DFT results

GGA-PBEsol gives LiFe2IO6 in R3 (on the lattice of LiNi2IO6) a calculated minimum direct energy gap of 0.666 eV.
HSE06+D3(BJ) predicts that 2H-WS<sub>2</sub> in P6<sub>3</sub>/mmc ((0001) plane strained biaxially by -2%) has a calculated minimum direct energy gap of 2.588 eV. When unstrained WS2 (P63/mmc) is measured, the smallest direct gap is 1.98 eV (300 K, A exciton transition energy, exciton binding not added).
M11 gives monoclinic Ga<sub>2</sub>S<sub>3</sub> (-1% uniaxial strain parallel to [010]) a calculated minimum direct energy gap of 7.836 eV. Experiment gives unstrained Ga2S3 (Cc) a band gap of 3.2 eV.
TASK predicts that orthorhombic ordered Sc<sub>0.5</sub>In<sub>0.5</sub>N in Cmmm has a calculated minimum direct energy gap of 2.425 eV.
HSE gives trigonal GaSnO<sub>3</sub> in P-31m a calculated minimum direct energy gap of 2.666 eV and a directionally averaged hole effective mass (harmonic mean) of 0.703 m0.
r²SCAN0 predicts that Sn3SSe5 in P3m1 has a calculated minimum direct energy gap of 2.117 eV. Experiment gives Sn3SSe5 (alloy, P-3m1) an optical gap of 1.41 eV (300 K, piezoreflectance).
GGA-PBEsol gives rhombohedral ordered Mg<sub>0.75</sub>Zn<sub>0.25</sub>O in R-3m (-1.5% uniaxial strain parallel to [0001]) a calculated minimum direct energy gap of 3.416 eV.
DFT-LDA gives orthorhombic AgC<sub>2</sub>N<sub>3</sub> in Cmcm a calculated minimum direct energy gap of 2.826 eV.